Computed values

## trigonal CdAg₂C₂O₆ (P3̄)
r2SCAN+rVV10 results
remark: doubtful
harmonic average of the effective mass of holes over crystal directions: 1.932 mₑ

## C14H8Se2 (P21/c), -1% biaxial strain in the (100) plane
r2SCAN+D3(BJ) results
harmonic average of the effective mass of holes over crystal directions: 3.612 mₑ

## tungstenite (WS₂) (P6₃/mmc)
r2SCAN+D3(BJ) results
harmonic average of the effective mass of holes over crystal directions: 0.643 mₑ
observed: WS2 (single layer, P63/mmc): hole mass 0.39 m_e (monolayer, film, 300 K, parabolic fit of ARPES bands)

## monoclinic SnBi₄S₇ (Cm), -4.5% axial strain in the [100] direction
WC results
harmonic average of the effective mass of holes over crystal directions: 0.311 mₑ

## monoclinic ZrSn₂S₄Se₂ (Cm)
LAK results
harmonic average of the effective mass of holes over crystal directions: 0.485 mₑ

## rhombohedral MgGeN₂ (R3̄m)
DFT-PBEsol results
harmonic average of the effective mass of holes over crystal directions: 0.694 mₑ
Hill-averaged shear modulus G_H: 152.8 GPa
isotropic Young's modulus in the Voigt–Reuss–Hill (VRH) scheme: 364.5 GPa
elastic modulus C11: 454.2 GPa
elastic modulus C12: 113.6 GPa

## tetragonal GeBr₄ (I4̄2m)
r2SCAN+D3(BJ) results
harmonic average of the effective mass of holes over crystal directions: 1.669 mₑ

## triclinic C₆H₁₀N₄O (P1̄), 1 GPa
EV93 results
remark: doubtful
harmonic average of the effective mass of holes over crystal directions: 4.784 mₑ

## Na2InBiCl6 (R3), on the lattice of Na2InBiBr6
DFT (LDA) results
harmonic average of the effective mass of holes over crystal directions: 1.318 mₑ

## orthorhombic C₄H₃F₂N (Pbca), 3 GPa
rVV10 results
harmonic average of the effective mass of holes over crystal directions: 1.873 mₑ

## cubic perovskite KNbO₃, 12 GPa
WC results
remark: doubtful
harmonic average of the effective mass of holes over crystal directions: 1.394 mₑ

## trigonal Na₂ZrF₆ (P3̄1m)
DFT-r2SCAN results
remark: doubtful
harmonic average of the effective mass of holes over crystal directions: 8.635 mₑ